- ZnIn3AsSe4 (P1): r²SCAN+rVV10 cell volume per atom 27.3 Å³ per atom
- Ruddlesden–Popper Sr3Ru2O7 (Ccce): DFT (r2SCAN) cell volume per atom 13.1 Å³ per atom; vs experiment: Sr3Ru2O7 (I4/mmm): volume = 12.96 Å³/atom (diffraction)
- CdZnSe2 (P3m1): r²SCAN+rVV10 cell volume per atom 25.3 Å³ per atom
- perovskite KCuF3 (I4/mcm): DFT (r2SCAN) cell volume per atom 13.3 Å³ per atom; vs experiment: volume = 13.48 Å³/atom (diffraction)
- AgBi3O2(PO4)2 (P1): DFT (r2SCAN) cell volume per atom 14.1 Å³ per atom
- KNaTeO3·3H2O (P31c): DFT (r2SCAN) cell volume per atom 10.9 Å³ per atom; vs experiment: volume = 11.12 Å³/atom (diffraction)
- BiCdO2Cl (P21/m): r²SCAN+rVV10 cell volume per atom 18.5 Å³ per atom; vs experiment: volume = 18.65 Å³/atom (293 K, diffraction)
- La3Ga5SiO14 (P3): DFT (r2SCAN) cell volume per atom 12.8 Å³ per atom